| compound | space group | case | method | remark | result | observed |
|---|---|---|---|---|---|---|
| AgIO3 | R3m, No. 160 | - | LDA | - | cell volume per atom 15.2 Å³ per atom | AgIO3 (Pca21): volume = 15.94 Å³/atom (diffraction) |
| ZnSr2Si | Amm2, No. 38 | - | HSEsol | without LO-TO splitting | ω_max(Γ) 259 cm^-1 | - |
| hcp Fe | P6_3/mmc, No. 194 | [0001], [1-100] shear strain component = +1.5% | r2SCAN | - | mean nearest-neighbor separation 2.364 Å; shortest Fe–neighbor distance in the first coordination shell 2.364 Å; maximum distance from Fe to its first-shell neighbors 2.434 Å | - |
| GeSi2 | Imma, No. 74 | uniaxial strain ∥ [010]: +1% | r2SCAN | - | ΔE vs. the undeformed cell 1.010 meV per atom; σ (uniaxial, tension positive) 1.613 GPa | - |
| AuPdCuMg | Pmmm, No. 47 | at the lattice parameters of MgPtPdAu | LDA | - | electronic density of states near the Fermi level (within about 0.2 eV) 0.233 states/eV per atom; average electron speed at the Fermi level 8.292 10⁵ m/s | - |
| Ga2InAuBa | Imm2, No. 44 | - | MACE-MPA-0 (machine-learned potential) | - | E_f -0.51 eV per atom | - |
| WReSe2Te2 | P3m1, No. 156 | - | HSE06 | - | electronic density of states near the Fermi level (within about 0.2 eV) 0.246 states/eV per atom; degree of spin polarisation around EF 99.83 %; largest local magnetic moment (spin contribution) 0.916 μB | - |
| AlPtHf | P6_3/mmc, No. 194 | at the lattice parameters of TiPtAl | r2SCAN | - | mean nearest-neighbor separation 2.603 Å; ⟨d⟩ from the Hf site to its 14 NNs 2.862 Å | - |
| RuNbTi | I4mm, No. 107 | - | HSE06 | - | theoretical band gap 0.00 eV | - |
| Cu2ZnSiS4 | Pc | -1% uniaxial strain along [100] | PBEsol | - | static dielectric constant 9.6 | - |
| HfZrZnIn | P4mm | - | HSE03 | - | Debye characteristic temperature from elastic data 255.0 K | - |
| NbTa2Si | Ama2, No. 40 | +1% isotropic strain within the (010) plane | HSE03+SOC | - | electronic density of states near the Fermi level (within about 0.2 eV) 0.836 states/eV per atom; ΔE vs. the undeformed cell 2.944 meV per atom; half-trace of the in-plane stress tensor (compression negative) 2.917 GPa | - |
| Zn5HgTe6 | P3m1, No. 156 | - | r²SCAN+rVV10 | - | CBM effective mass 0.09 m_e | - |
| ScGdO2 | R-3m, No. 166 | 8 GPa | r2SCAN | - | cell volume per atom 16.4 Å³ per atom | - |
| TaVMoRu | P4mm | +0.5% biaxial strain in the (100) plane | HSE06 | - | electronic density of states near the Fermi level (within about 0.2 eV) 0.249 states/eV per atom; average electron speed at the Fermi level 4.669 10⁵ m/s; ΔE vs. the undeformed cell 1.282 meV per atom; half-trace of the in-plane stress tensor (compression negative) 2.749 GPa | - |
| In4NPAs2 | R3m, No. 160 | uniaxial strain ∥ [1-100]: -1% | r2SCAN | - | mean lateral strain ε_lat 0.315 % | - |